DFT results

With r2SCAN+rVV10, we obtain for Mg1 Os1 Y2 (Fm-3m, cubic) a heat of formation of -0.12 eV/atom.

Experimentally, Y1 Zn2 (Imma) has a formation enthalpy of -143.8 kJ/mol (powder, 298 K, zinc vapour pressure by dew point). Calculations on Y1 Zn2 (Imma, orthorhombic) with DFT (PBEsol) yield a heat of formation of -0.42 eV/atom.

Calculations on P2 Th1 (Pnma, orthorhombic) with r2SCAN+rVV10 yield a heat of formation of -1.25 eV/atom.

With DFT (PBE), we obtain for Mo3 Nb1 P4 Sr2 (P4_2/mcm, tetragonal) a heat of formation of -0.70 eV/atom.

Calculations on As1 Cu2 N1 Th1 (Cmcm, orthorhombic) with r2SCAN meta-GGA yield a heat of formation of -0.79 eV/atom.

Experiment gives NbN (phase not stated) a formation enthalpy of -56.2 kcal/mol (298 K). Calculations on δ′-NbN (P63/mmc) with DFT (PBE) yield a heat of formation of -1.11 eV/atom.

In the lab, BaH2 (Pnma) shows a formation enthalpy of -40.9 kcal/mol (distorted PbCl2 type). With r2SCAN meta-GGA, we obtain for BaH2 (Pnma) a heat of formation of -0.64 eV/atom.

Calculations on Al1 Na3 O3 (C2/m, monoclinic) with r2SCAN meta-GGA yield a heat of formation of -2.21 eV/atom.

Calculations on Cs2 Li5 Pt10 (Amm2, orthorhombic) with r2SCAN meta-GGA yield a heat of formation of -0.53 eV/atom.

Calculations on As2 Nb2 Rh1 Tc1 (Pmn2_1, orthorhombic) with r2SCAN meta-GGA yield a heat of formation of -0.58 eV/atom.

Calculations on In1 Lu1 Mg1 (P-62m, hexagonal) with DFT (PBE) yield a heat of formation of -0.32 eV/atom.

Calculations on Hf3 Ta1 (Fm-3m, cubic) with r2SCAN meta-GGA yield a heat of formation of 0.20 eV/atom.

With r2SCAN meta-GGA, we obtain for Ba4 Cd2 Pd11 (R-3m, rhombohedral) a heat of formation of -0.50 eV/atom.

With r2SCAN+D4, we obtain for B2SeS (C2/m) a heat of formation of -0.34 eV/atom.

Calculations on C1 Lu1 Ru3 (Pm-3m, cubic) with r2SCAN meta-GGA yield a heat of formation of -0.28 eV/atom.

With DFT (PBE), we obtain for Ac1 B2 Ir2 (Fddd, orthorhombic) a heat of formation of -0.68 eV/atom.

With r2SCAN meta-GGA, we obtain for Ca1 Cs2 Hf11 N16 (P-3m1, trigonal) (ISPIN = 1) a heat of formation of -1.72 eV/atom.

Calculations on I4 N3 P1 Sr8 (R-3m, rhombohedral) with r2SCAN meta-GGA yield a heat of formation of -1.35 eV/atom.

When Li2Si2O5 (phase not stated) is measured, the formation enthalpy is -2560.9 kJ/mol (single crystal, 298.15 K, solution calorimetry). With r2SCAN meta-GGA, we obtain for Li2Si2O5 (Pbcn) a heat of formation of -2.83 eV/atom.

Calculations on Pt1 Te4 Ti2 (C2/m, monoclinic) with r2SCAN+rVV10 yield a heat of formation of -0.67 eV/atom.

Calculations on Cd1 O4 Sb2 (C2/m, monoclinic) with r2SCAN+D4 yield a heat of formation of -1.41 eV/atom.

With r2SCAN meta-GGA, we obtain for Ga8 Ir4 Mg3 (Pm-3m, cubic) a heat of formation of -0.39 eV/atom.

As measured, CsBr (Pm-3m) has a formation enthalpy of -400 kJ/mol (298 K). With r2SCAN+rVV10, we obtain for CsCl-type CsBr (Pm-3m) a heat of formation of -2.06 eV/atom.

With r2SCAN meta-GGA, we obtain for B2 NdMg a heat of formation of -0.13 eV/atom.